{"formula": "Pb2MnTe4", "sg": "R-3m", "xc": "vdW-DF-cx", "calculated band gap Eg [eV]": 0.00}
{"formula": "Ga2AlAs3", "sg": "I-4m2, #119", "case": "-1.2% biaxial strain in the (001) plane", "xc": "GW (G0W0 from PBE)", "calculated band gap Eg [eV]": 1.84}
{"formula": "Mo2GaC", "sg": "R-3m, #166", "expt.": "Mo2GaC (MAX phase, P63/mmc): band gap = 0 eV (a metal, no gap)", "xc": "HSE12s", "calculated band gap Eg [eV]": 0.00}
{"formula": "Heusler MnCo2Ge", "case": "+3% biaxial strain in the (001) plane, other dimensions held", "expt.": "unstrained MnCo2Ge (L21 Heusler, Fm-3m): band gap = 0 eV (metallic, no gap)", "xc": "PBEsol", "calculated band gap Eg [eV]": 0.00}
{"formula": "LaFeSnN", "sg": "P4/nmm, #129", "case": "spins alternating (110) planes", "xc": "HSE06", "calculated band gap Eg [eV]": 0.00}
{"formula": "Ruddlesden-Popper strontium orthostannate", "sg": "I4/mmm, #139", "case": "at 1.5 GPa", "expt.": "Sr2SnO4 (Cmce) at ambient pressure: optical gap = 4.6 eV (roughly, at an unstated temperature, by optical absorption)", "xc": "HSE06", "calculated band gap Eg [eV]": 4.64}
{"formula": "C14H12F4At2N2", "sg": "P2_1/c, #14", "xc": "HSE06+D3", "calculated band gap Eg [eV]": 4.15}
{"formula": "KZnCoH6", "sg": "P312, #149", "case": "at 10 GPa", "xc": "SCAN0", "calculated band gap Eg [eV]": 3.73}
{"formula": "LiAgPbN2", "sg": "P-4m2", "xc": "LDA", "calculated band gap Eg [eV]": 0.00}
{"formula": "Nb2CrMn", "sg": "Fm-3m, #225", "xc": "AM05", "calculated band gap Eg [eV]": 0.00}
{"formula": "WNi4Al3", "sg": "I4/mmm", "case": "+2% uniaxial strain along [001]", "xc": "HSE06", "calculated band gap Eg [eV]": 0.00}
{"formula": "C6H8B2O4", "sg": "P-1, #2", "case": "+2.4% biaxial strain in the (010) plane", "xc": "r2SCAN+D4", "calculated band gap Eg [eV]": 3.69}